| formula | symmetry | case | method | remark | result | lab value |
|---|---|---|---|---|---|---|
| CaCo2P2 | No. 139 | - | PBEsol | - | electronic density of states near the Fermi level (within about 0.2 eV) 0.572 states/eV per atom; spin polarization around the Fermi energy 27.49 %; maximum site-projected spin moment 0.516 Bohr magnetons; spin-orbit-induced magnetic anisotropy energy (positive for an easy axis) -0.021 meV per atom; magnetocrystalline anisotropy energy per unit volume (positive values favor an easy axis) -0.242 MJ/m³; atomic orbital magnetic moment (most magnetic element) 0.024 Bohr magnetons | ordered moment 0.32 μB (for Co, by neutron diffraction, on a powder) |
| NbPt | No. 129 | - | PBEsol | - | electronic density of states near the Fermi level (within about 0.2 eV) 0.634 states/eV per atom; Fermi-surface average of vF 4.524 10⁵ m/s; Voigt–Reuss–Hill shear modulus 69.06 GPa; Young's modulus (Voigt–Reuss–Hill average) 188.7 GPa; C11 283.6 GPa; C12 254.9 GPa | - |
| IrPd2 | No. 139 | - | WC | - | electronic density of states near the Fermi level (within about 0.2 eV) 1.742 states/eV per atom; Fermi-surface average of vF 3.218 10⁵ m/s | - |
| NbW7 | No. 123 | under 16 GPa pressure | HISS+SOC | - | electronic density of states near the Fermi level (within about 0.2 eV) 0.233 states/eV per atom | - |
| Os2Fe4GaSn | Amm2 | -1.2% biaxial strain in the (010) plane | rVV10 | - | electronic density of states near the Fermi level (within about 0.2 eV) 0.995 states/eV per atom; spin polarization around the Fermi energy -21.08 %; maximum site-projected spin moment 2.085 Bohr magnetons | - |
| FeCo8 | No. 139 | - | r2SCAN | - | electronic density of states near the Fermi level (within about 0.2 eV) 0.686 states/eV per atom; spin polarization around the Fermi energy -64.29 %; maximum site-projected spin moment 2.812 Bohr magnetons | - |
| Ta4Mo3Ir | No. 47 | under biaxial strain of +1.6% in the (001) plane | PBEsol | - | electronic density of states near the Fermi level (within about 0.2 eV) 0.565 states/eV per atom; strain energy Es 9.613 meV per atom; mean in-plane stress σ∥ (positive = tensile) 5.776 GPa | - |
| TaMoSi3C5 | No. 156 | - | r2SCAN+rVV10 | - | electronic density of states near the Fermi level (within about 0.2 eV) 0.298 states/eV per atom | - |
| ZrMoS4 | C2/m | - | r2SCAN+rVV10 | - | electronic density of states near the Fermi level (within about 0.2 eV) 0.627 states/eV per atom | - |
| Hf2Nb3N4 | P-3m1 | - | r2SCAN-L | - | electronic density of states near the Fermi level (within about 0.2 eV) 0.339 states/eV per atom | - |
| HfAuGa | P-62m | - | r2SCAN | - | electronic density of states near the Fermi level (within about 0.2 eV) 0.526 states/eV per atom | - |
| Cr3Ni5 | No. 65 | - | PBEsol | doubtful | electronic density of states near the Fermi level (within about 0.2 eV) 1.387 states/eV per atom; spin polarization around the Fermi energy 35.24 %; maximum site-projected spin moment 1.636 Bohr magnetons; spin-orbit-induced magnetic anisotropy energy (positive for an easy axis) 0.003 meV per atom; magnetocrystalline anisotropy energy per unit volume (positive values favor an easy axis) 0.043 MJ/m³; atomic orbital magnetic moment (most magnetic element) -0.009 Bohr magnetons | - |
| BaHgCu2P2 | No. 164 | - | HSE03 | - | electronic density of states near the Fermi level (within about 0.2 eV) 0.141 states/eV per atom | - |
| V5Ru2Fe | No. 139 | -2% [001] uniaxial strain | LDA | - | electronic density of states near the Fermi level (within about 0.2 eV) 0.903 states/eV per atom | - |
| Ge7Si2C | No. 160 | - | HLE17 | - | electronic density of states near the Fermi level (within about 0.2 eV) 0.063 states/eV per atom | - |
| Mg4Au3Ge | No. 166 | - | PBEsol | - | electronic density of states near the Fermi level (within about 0.2 eV) 0.289 states/eV per atom | - |
| TaWMoS6 | Cm | -1% biaxial strain in the (001) plane | rev-vdW-DF2 | - | electronic density of states near the Fermi level (within about 0.2 eV) 0.331 states/eV per atom; strain energy Es 1.898 meV per atom; mean in-plane stress σ∥ (positive = tensile) -1.518 GPa | - |
| UPd2Ge2 | No. 139 | - | r2SCAN | not the ground state | electronic density of states near the Fermi level (within about 0.2 eV) 0.910 states/eV per atom; spin polarization around the Fermi energy 30.97 %; maximum site-projected spin moment 2.531 Bohr magnetons | ordered moment 2 μB (ThCr2Si2 type, for U) |
| GdYSb2 | R-3m | - | PBEsol | - | electronic density of states near the Fermi level (within about 0.2 eV) 0.164 states/eV per atom; Fermi-surface average of vF 6.003 10⁵ m/s; spin polarization around the Fermi energy -0.88 %; maximum site-projected spin moment 6.787 Bohr magnetons | - |
| VSi2 (vanadium disilicide) | No. 139 | at the lattice parameters of VGe2 | PBEsol | - | electronic density of states near the Fermi level (within about 0.2 eV) 0.457 states/eV per atom; Fermi-surface average of vF 4.623 10⁵ m/s; Voigt–Reuss–Hill shear modulus 98.23 GPa; Young's modulus (Voigt–Reuss–Hill average) 219.8 GPa; C11 165.8 GPa; C12 87.87 GPa | unstrained VSi2 (P6222): shear modulus 147.9 GPa (single crystal, Hill average of measured single-crystal elastic constants), Young's modulus 331 GPa |
| Sc4ZrFe5 | No. 123 | under 6 GPa pressure | AM05 | - | electronic density of states near the Fermi level (within about 0.2 eV) 1.175 states/eV per atom; maximum site-projected spin moment 1.560 Bohr magnetons | - |
| Fe3Mo | No. 223 | at the lattice parameters of CrFe3 | MS-B86bl | doubtful | electronic density of states near the Fermi level (within about 0.2 eV) 0.373 states/eV per atom; spin polarization around the Fermi energy -43.55 %; maximum site-projected spin moment 2.112 Bohr magnetons | - |
| ZrPdSi | No. 186 | - | SCAN | - | electronic density of states near the Fermi level (within about 0.2 eV) 0.248 states/eV per atom | - |
| WMo | Cmm2 | +3% biaxial strain in the (001) plane | WC | - | electronic density of states near the Fermi level (within about 0.2 eV) 0.571 states/eV per atom; strain energy Es 39.77 meV per atom; mean in-plane stress σ∥ (positive = tensile) 12.91 GPa | - |